With vdW-DF, we obtain for GaPOS3 (P1) (uniaxial strain ∥ [001]: -2.4%) a calculated min. direct gap of 2.573 eV.
Calculations on GeSi2 (I-4m2) with HSE06 yield a calculated min. direct gap of 1.190 eV.
With HSE06, we obtain for NaSbTe2 (P4mm) a calculated min. direct gap of 0.313 eV. In the lab, NaSbTe2 (alloy, Fm-3m) shows a band gap of 0.47 eV.
Calculations on Cd3Zn3SeTe5 (P3m1) (uniaxial strain ∥ [0001]: +1%) with r2SCANh yield a calculated min. direct gap of 1.234 eV.
Calculations on In3Ga5Sb8 (P3m1) with HSE06 yield a calculated min. direct gap of 0.183 eV.
With TM, we obtain for Ga4AlPAs4 (R3m) (-2.25% biaxial strain in the (0001) plane, other dimensions held) a calculated min. direct gap of 1.218 eV.
Calculations on MgCrO4 (Cmcm) with sX-LDA yield a calculated min. direct gap of 3.737 eV.
Calculations on Ga3Al2Sb5 (I-4m2) with r2SCAN+D3(BJ)+SOC yield a calculated min. direct gap of 0.675 eV. Experiment gives Al0.4Ga0.6Sb (alloy, F-43m) a band gap of 1.16 eV (300 K, cast ingot, p-type 8.6e17 to 2.8e18 cm-3, optical).
With HSE06, we obtain for Ag2O3 (Fdd2) (uniaxial strain ∥ [001]: +3%) a calculated min. direct gap of 2.175 eV, an E_strain of 1.334 meV per atom and a uniaxial stress (tension positive) of 1.119 GPa.
Calculations on LiMgHgSb (F-43m) with HSE06 yield a calculated min. direct gap of 0.465 eV.
With r²SCAN, we obtain for Ga2AlInAs3Sb (Cm) (biaxial ε∥ = -1%, (100) plane) a calculated min. direct gap of 0.769 eV.
Calculations on zinc-blende AlAs (F-43m) with HSE06 yield a calculated min. direct gap of 2.884 eV. In experiments on AlAs (F-43m), the smallest direct gap is 3.02 eV (298 K, at zone centre).
With evGW0@r2SCAN, we obtain for Ba2Ta2O7 (Imma) (+3.6% shear strain between [001] and [010]) a calculated min. direct gap of 5.066 eV.
Calculations on MnAlGe (Pnma) with HSE06 yield a calculated min. direct gap of 2.000 eV.
Calculations on wulfenite (PbMoO4) (I41/a) (at 9 GPa) with B3LYP yield a calculated min. direct gap of 4.005 eV.
With DSH, we obtain for Ca2GeI6 (R-3m) (at the lattice parameters of Sr2GeI6) (remark: doubtful: the k-mesh, or the interpolation on it, may be too coarse) a calculated min. direct gap of 4.337 eV.